DFT results

compound  space group  case  method  result  experiment
Mn₅FeGe₂  Amm2  +4.5% [100]/[010] shear strain  PBEsol  density of states within about 0.2 eV of the Fermi level 0.843 states/eV per atom; spin polarisation near the Fermi level 22.67 %; largest spin moment on one atom 1.609 μB; energy relative to the unstrained cell 5.516 meV/atom; shear stress 3.341 GPa  -
HfZrS₄  P3m1  -  rev-vdW-DF2  elastic constant C13 9.63 GPa; elastic constant C33 36.93 GPa; elastic constant C44 6.95 GPa; Poisson's ratio (Hill average) 0.249  -
wurtzite ZnTe  -  uniaxial strain ∥ [0001]: -3%, transverse dimensions constant  HSE06@PBE  calculated band gap 2.10 eV  ZnTe (P63mc): band gap = 2.3 eV (nanostructure, micro-photoluminescence of single nanowires at room temperature)
TaMoN₂  P-3m1  -  PBE  lattice constant a 5.793 Å; lattice constant c 5.775 Å; density 12.07 g/cm³; mean distance to the nearest neighbour 2.207 Å  -